Simulation summary

Task: estimate the GFN1-xTB (tight binding) result for ordered Pb<sub>3</sub>Cd<sub>0.5</sub>Hg<sub>0.5</sub>SeTe<sub>3</sub> [#44].
Answer: bulk modulus B 79 GPa

Q: What does WC give for the (010) surface plane of ordered Sn<sub>0.5</sub>Si<sub>0.5</sub>O<sub>2</sub> [#18] (film thickness 9.8 Å)?
A: The E<sub>vac</sub> − E<sub>CBM</sub> is 5.15 eV.

Task: estimate the PBE+D3(BJ) result for a neutral tellurium vacancy defect (site 3 of 3) in HfSnTe3S [Pm] (24-atom cell, from the pure elements).
Answer: formation enthalpy 0.91 eV

Q: What does PBE+D3(BJ) give for an ultrathin sheet of ordered BiSbSe<sub>1.5</sub>Te<sub>1.5</sub> [#8] (2 monolayers)?
A: The cleaving energy is 0.43 J/m^2.

Task: estimate the PW91 result for the (100) surface plane of theta-Al<sub>2</sub>Cu [#140] (film thickness 11.9 Å).
Answer: workfunction 4.42 eV

Q: What does LDA give for VW [#65] (remark: doubtful)?
A: The near-Fermi-level density of states (DOS, window half-width ≈ 0.4 eV) is 0.868 states/eV per atom.

Q: What does LDA give for the (110) surface of In2Si2O7 [C2/m] (5.2 Å film)?
A: The computed lowest direct band-gap energy E<sub>dir</sub> is 1.965 eV.

Task: estimate the PBE result for the (100) surface plane of ordered Hf<sub>0.5</sub>Zr<sub>0.5</sub>O<sub>2</sub> [#12] (film thickness 11.8 Å) (remark: doubtful: the cell's symmetry or starting geometry may have kept it from a lower structure).
Answer: E<sub>vac</sub> − E<sub>CBM</sub> 3.15 eV

Task: estimate the r2SCAN result for Pb substituting for Y in YBiO4 [I41/amd] (1 in 4).
Answer: a-axis lattice constant 7.282 Å, lattice constant c 7.070 Å, average of the 8 shortest interatomic distances from the doping site 2.384 Å and relative change in mean atomic volume 0.227 %

Task: estimate the PBE result for the (111) surface plane of NiSi<sub>2</sub> [#225] (film thickness 15.7 Å).
Answer: γ<sub>surf</sub> 1.01 J/m^2

Q: What does PBEsol give for the (11-20) surface of InBP2 [P3m1] (7.3 Å film)?
A: The ionization energy is 4.98 eV.

Q: What does r2SCAN+SOC give for tetragonal TaMoGe2Si2 [I41md]?
A: The V/N is 14.7 Å^3/atom.

Task: estimate the PBE result for an ultrathin sheet of Bi<sub>3</sub>SbTe<sub>4</sub>Se<sub>2</sub> (remark: doubtful: it includes the strain energy of another functional's geometry).
Answer: alloy formation energy referenced to the corresponding Bi<sub>3</sub>SbTe<sub>6</sub> and Bi<sub>3</sub>SbSe<sub>6</sub> sheets 12.37 meV/atom

Q: What does HSE06@PBE give for orthorhombic ZnSiN2 [Pna21]?
A: The computed lowest direct band-gap energy E<sub>dir</sub> is 5.216 eV.

Q: What does MACE-MPA-0 (machine-learned potential) give for the (11-20) surface plane of layered alpha-LiAlO<sub>2</sub> (film thickness 8.5 Å)?
A: The γ<sub>surf</sub> is 1.88 J/m^2.

Q: What does PBEsol give for Sn on the P site (next to 1 Al and 3 Ga) in Ga<sub>2</sub>AlP<sub>2</sub>Sb [#156] (1/8 substitution) (remark: doubtful: it includes the strain energy of another functional's geometry)?
A: The substitution energy is 1.43 eV.

Task: estimate the PBEsol result for Zr on the Ta site in Ta<sub>2</sub>O<sub>5</sub> [#65] (x_Zr = 25%) (remark: doubtful).
Answer: net μ<sub>spin</sub> per cell 0.932 μ_B

In the lab, MoS1.5Se0.5 (alloy, P63/mmc) shows an optical gap of 1.79 eV (1 layer, photoluminescence).
Q: What does PBE0@PBE give for an ultrathin sheet of ordered MoS<sub>1.5</sub>Se<sub>0.5</sub> [#12] (2 monolayers)?
A: The computed E<sub>gap</sub> is 2.43 eV.

Task: estimate the r2SCAN+D4 result for P on the S site (site 1 of 5) in Zn<sub>6</sub>S<sub>5</sub>Se [#8] (1/10 substitution) (remark: doubtful: it includes the strain energy of another functional's geometry).
Answer: substitution energy 2.66 eV

Task: estimate the rev-vdW-DF2 result for a neutral Si self-interstitial in PtPdSi [#216] (24-atom supercell, referenced to the pure elements) (remark: doubtful: it includes the strain energy of another functional's geometry).
Answer: formation enthalpy 1.62 eV

Task: estimate the PBEsol result for the (100) surface of Pb3SSe2 [Immm] (4.3 Å film).
Answer: γ<sub>surf</sub> 0.27 J/m^2

Q: What does PET-OMat-S (machine-learned potential) give for the (0001) surface plane of Ru<sub>2</sub>Ir [#164] (film thickness 6.6 Å)?
A: The γ<sub>surf</sub> is 2.75 J/m^2.

Q: What does LDA give for the (010) surface plane of ScCu<sub>2</sub>AlO<sub>4</sub> [#12] (film thickness 4.5 Å) (remark: doubtful: it includes the strain energy of another functional's geometry)?
A: The γ<sub>surf</sub> is 1.41 J/m^2.

Task: estimate the PBEsol result for P on the Si site (site 3 of 3) in ordered Ge<sub>0.625</sub>Si<sub>0.375</sub> [#156] (1/12 substitution).
Answer: computed HOMO-LUMO gap 0.000 eV